DFT results

PBEsol gives D022 VNi₃ (-0.5% uniaxial strain along [001]) an a-axis lattice constant of 3.486 Å, a c lattice constant of 7.075 Å, a mass density of 8.771 g/cm^3, an average nearest-neighbour interatomic distance of 2.465 Å, a shortest Ni–neighbor distance in the first coordination shell of 2.465 Å and a d_max from Ni to its first coordination shell of 2.483 Å. In experiments on unstrained VNi3 (I4/mmm), a = 3.522, c = 7.184 Å (diffraction).